With r²SCAN, we obtain for tetragonal SrAg₂Si₂ [I4/mmm] an atomic volume of 20 Å^3/atom. Measurements on it find a volume of 20.11 Å³/atom (diffraction).

With r²SCAN+rVV10, we obtain for orthorhombic potassium tetrachlorogallate (KGaCl₄) [Pnna] an atomic volume of 28 Å^3/atom. Measurements on KGaCl4 (P21/c) find a volume of 29.23 Å³/atom (297 K, diffraction).

Calculations on Ba4MnPa3O12 [Im-3m] with r²SCAN yield an atomic volume of 17 Å^3/atom.

With r²SCAN+rVV10, we obtain for orthorhombic CsKPdTe₂ [Imm2] an atomic volume of 35 Å^3/atom.

Calculations on Sc3MnAl3Sn2 [P-62m] with r²SCAN yield an atomic volume of 20 Å^3/atom.

With r²SCAN, we obtain for Ba2Pt4Sn3Bi [P-4m2] an atomic volume of 25 Å^3/atom.

With r²SCAN+U, we obtain for monoclinic Ca₂NiTeO₆ [P2₁/c] an atomic volume of 12 Å^3/atom.

Calculations on hexagonal Ca₃PtIn₃Ge₂ [P6̄2m] with r²SCAN yield an atomic volume of 23 Å^3/atom.

With r²SCAN, we obtain for tetragonal NbW₅Mo₂ [I4/mmm] an atomic volume of 16 Å^3/atom.

Calculations on monoclinic Sc₂Mn₄Al₃C₃ [C2/c] with r²SCAN yield an atomic volume of 13 Å^3/atom.

With r²SCAN+rVV10, we obtain for triclinic C₁₃H₂₂SSi₂ [P1̄] an atomic volume of 10 Å^3/atom.

With r²SCAN, we obtain for Rh4Pt4In [I4/mmm] an atomic volume of 15 Å^3/atom.

With r²SCAN, we obtain for rhombohedral Zr₂B [R3̄m] an atomic volume of 17 Å^3/atom.

Calculations on tetragonal TaNb₂Ge [I4̄] with r²SCAN yield an atomic volume of 17 Å^3/atom.

Calculations on Rb3ErAc2Se6 [C2/m] with r²SCAN+rVV10 yield an atomic volume of 34 Å^3/atom.

With r²SCAN+rVV10, we obtain for monoclinic Cs₅Sb₂Br₁₂ [C2/m] an atomic volume of 48 Å^3/atom.